| compound | space group | case | theory | remark | result | expt. |
|---|---|---|---|---|---|---|
| Hf2ZrTiCu4Si8 | I4mm | - | DFT (PBEsol) | doubtful: it includes the strain energy of another functional's geometry | formation energy from the elements -0.54 eV atom⁻¹ | - |
| Sn2PtS3Se3 | Cm | 2D slab, layer count 2 | optB88-vdW | doubtful | conduction band minimum below the vacuum level 5.11 eV | - |
| tetragonal MoSi2 (110) | - | t_film = 6.8 Å | DFT-LDA | - | density of states N(E) averaged over approximately E_F ± 0.2 eV 0.554 states/eV per atom | - |
| HfGeTe4 (110) | Cmc2_1 | t_film = 7.7 Å | DFT (PBE) | - | mean NN distance 2.730 angstrom; film thickness t from the outermost nuclear positions 7.629 angstrom; shortest interatomic contact 2.580 angstrom | - |
| SnPbGe6Te8 | Cm | - | PET-OMat-S (machine-learned potential) | - | formation energy from the elements -0.16 eV atom⁻¹ | - |
| GeSi5N8 | I-4 | Si-site B (site 2 of 2), site fraction 1/20 | r2SCAN meta-GGA | - | total spin moment per cell 1 μ_B; largest on-site spin moment 0.068 μ_B | - |
| GaAl5N3As3 | P3m1 | neutral N-site vacancy (site 2 of 3), supercell size: 48 atoms, reference: pure elements | PET-MAD-S 1.6 (machine-learned potential) | - | formation enthalpy 3.95 eV | - |
| TaNb2C3 (tantalum niobium carbide) | P-3m1 | Nb-site Sb, site fraction 1/8 | BLYP | doubtful: it includes the strain energy of another functional's geometry | substitution energy E_sub 6.66 eV | - |
| TaNbN2 (tantalum niobium nitride) | Imm2 | (100) face, t_film = 5.8 Å | r2SCAN meta-GGA | - | density of states N(E) averaged over approximately E_F ± 0.2 eV 0.581 states/eV per atom | - |
| Cu3Au-type AuAg3 | - | - | PBE+D4 | - | density of states N(E) averaged over approximately E_F ± 0.2 eV 0.272 states/eV per atom | - |
| Ta2Nb2C3N | P3m1 | - | PET-OMat-S (machine-learned potential) | - | bulk modulus K 290 GPa | - |
| Li2SbNbO6 | R-3 | - | DFT (PBEsol) | - | lattice parameter a 5.151 angstrom; lattice constant c 13.75 angstrom | - |
| TiO2 (titanium oxide) | Pnma | - | RPBE | doubtful: it includes the strain energy of another functional's geometry | formation energy from the elements -2.94 eV atom⁻¹ | TiO2 (phase not stated): formation enthalpy = -944.7 kJ/mol (from enthalpy of combustion of the metal) |
| PtPdSi2 | Pmc21 | neutral Si-on-Pd antisite, under -2% of biaxial strain in the (001) plane (on the ordered crystal's own axes), 32-atom cell | DFT-LDA | - | density of states N(E) averaged over approximately E_F ± 0.4 eV 0.305 states/eV per atom | - |
| HfNbS4 (hafnium niobium sulfide) | P-3m1 | Hf-site Ta, site fraction 1/4 | DFT (PBEsol) | doubtful: it includes the strain energy of another functional's geometry | substitution energy E_sub 1.33 eV | - |
| HfTiC (hafnium titanium carbide) | R3m | (11-20) face, t_film = 4.7 Å | DFT (PBEsol) | - | density of states N(E) averaged over approximately E_F ± 0.2 eV 1.068 states/eV per atom | - |
| AlGa5Se6 (aluminum gallium selenide) | - | neutral Ga-site vacancy (site 3 of 3) in a sheet, 36 atoms per supercell | DFT (PBE) | doubtful | conduction band minimum below the vacuum level 5.71 eV | - |
| NiCu intermetallic | C2/m | (100) face, t_film = 16.2 Å | PET-OMat-S (machine-learned potential) | - | E_surf 1.76 J/m2 | - |
| CdZnAl4O8 | F-43m | neutral Al vacancy, 28-atom cell | DFT-LDA | - | total spin moment per cell 3 μ_B; largest on-site spin moment 0.308 μ_B | - |
| γ-Y2Si2O7 | P21/c | (010) surface, 10.8 Å film | r2SCAN meta-GGA | - | mean NN distance 1.731 angstrom; film thickness t from the outermost nuclear positions 9.817 angstrom; shortest interatomic contact 1.611 angstrom | - |
| In3GaTe2Se2 | Cm | 2D slab, layer count 2 | PBE+D3(BJ) | doubtful | conduction band minimum below the vacuum level 4.42 eV | - |
| InGaN2 (indium gallium nitride) | P3m1 | (11-20) face, t_film = 8.4 Å | HSE06@PBE | - | theoretical direct band gap 1.695 eV | In0.5Ga0.5N (alloy, wurtzite, P63mc): band gap = 1.75 eV (film, 295 K, optical absorption) |
| LiAuCu intermetallic | Imma | - | r2SCAN meta-GGA | - | density of states N(E) averaged over approximately E_F ± 0.4 eV 0.286 states/eV per atom | - |
| Sn2SeS3 | - | 2D slab | RPBE+D3 | - | ionization energy 6.46 eV | - |
| HfS3 (hafnium sulfide) | - | 2D slab | HSE06 hybrid DFT | - | conduction band minimum below the vacuum level 4.56 eV | - |
| TlSbTe2 (11-20) | R-3m | t_film = 11.2 Å | r2SCAN meta-GGA | - | conduction band minimum below the vacuum level 4.27 eV | - |
| CaP3 (calcium phosphide) | C2/m | - | optB88-vdW | - | cell volume per atom 20.4 Å3/atom | - |
| IrPt intermetallic | P4/mmm | - | DFT (PBEsol) | - | ρ_calc 22.17 g/cc; mean NN distance 2.734 angstrom; mean Pt–neighbor distance (12 nearest neighbors) 2.738 angstrom; mean Ir–neighbor distance (12 nearest neighbors) 2.738 angstrom | - |
| CdO | Fm-3m | - | DFT (PBEsol) | - | density of states N(E) averaged over approximately E_F ± 0.2 eV 0.234 states/eV per atom; average v_F 2.346 10⁵ m/s | - |
| TaW | Cmm2 | (010) surface, 4.6 Å film | DFT (PBEsol) | - | density of states N(E) averaged over approximately E_F ± 0.2 eV 1.256 states/eV per atom | - |
| Ag2PbHfSe4 | C2 | - | HSE06@PBE | - | theoretical energy gap 2.22 eV | - |
| Rh3Al intermetallic | P6_3/mmc | neutral Al-on-Rh antisite, 24-atom supercell, Rh-rich conditions | SCAN | doubtful: it includes the strain energy of another functional's geometry | formation enthalpy 0.69 eV | - |